LDA predicts that VFe2 (Immm) (remark: doubtful: it includes the strain energy of another functional's geometry) has an energy of formation of -0.07 eV/atom.
PET-OMAD-S (machine-learned potential) gives ordered Ga0.8Al0.2Sb (I-4m2) a bulk modulus of 48 GPa.
DD-RSH-CAM predicts that Sr2TeBr2 (R-3m) (+1.5% [0001] uniaxial strain) has a computed band gap of 4.83 eV.
HSE06 gives Sr2Mg2SiGe (P4mm) a shear modulus (Hill average) of 33.85 GPa, a Young's modulus (Hill average) of 80.77 GPa, an elastic constant C11 of 98.47 GPa, an elastic constant C12 of 11.03 GPa, an elastic constant C13 of 26.95 GPa and an elastic constant C33 of 69.17 GPa.
LAK gives FePd (I41/amd) a density of states within about 0.2 eV of the Fermi level of 0.843 states/eV per atom, a mean Fermi velocity of 3.164 10⁵ m/s, a spin polarisation near the Fermi level of -73.73 % and a largest spin moment on one atom of 3.296 μB. In experiments on FePd (P4/mmm), the ordered moment is 3.01 μB (for Fe, extrapolated from room temperature to 0 K, by neutron diffraction).
HISS gives ordered Ba0.5Ca0.5 (P4/mmm) a volume of 57.0 Å³/atom.
HSE06+D3 gives BaSeSO6 (R3) (biaxially strained by +0.8% in the (0001) plane) a computed smallest direct gap of 5.513 eV, an energy relative to the unstrained cell of 0.097 meV/atom and a mean in-plane stress, positive in tension of 0.394 GPa.
LAK predicts that Ba2IrO4 (I4/mmm) (biaxially strained by +1% in the (110) plane) has a density of states within about 0.2 eV of the Fermi level of 0.512 states/eV per atom.